First-principles data

PET-OMat-S (machine-learned potential) gives CsCdBr3 (space group P63/mmc) an atomic volume of 37.6 Å^3/atom. In experiments on CsCdBr3 (P63mc), the volume is 34.87 Å³/atom (293 K, diffraction).
HSE06@PBE predicts that Bi2Sb2STe5 (space group Cm) has a theoretical E_gap of 0.30 eV.
PBEsol predicts that C4Si(10-11) surface (space group R-3m) (7.1-Å-thick slab) has an E_vac − EF of 5.54 eV.
PET-OMat-S (machine-learned potential) gives VTi5N6 (space group C2/m) a bulk modulus K of 272 GPa.
LDA gives GaInN2(11-20) surface (space group P3m1) (5.0-Å-thick slab) a theoretical E_gap of 0.58 eV. In the lab, In0.5Ga0.5N (alloy, wurtzite, P63mc) shows a band gap of 1.75 eV (film, 295 K, optical absorption).
rSCAN gives an I substitutional on Se in a sheet of WSSe (1 in every 12 substituted) (remark: doubtful) an E_vac − EF of 4.39 eV.
r2SCAN gives a Hg substitutional on Sb in ScGeSbTe4 (space group R3m) (1 in every 4 substituted) a density of states within about 0.4 eV of the Fermi energy of 0.131 states/eV per atom.
PET-OMat-S+D3(BJ) (machine-learned potential) gives an isolated sheet of GaInSSe (space group R3m) (thickness of 3 layers) a cleavage energy Ecl of 0.31 J m-2.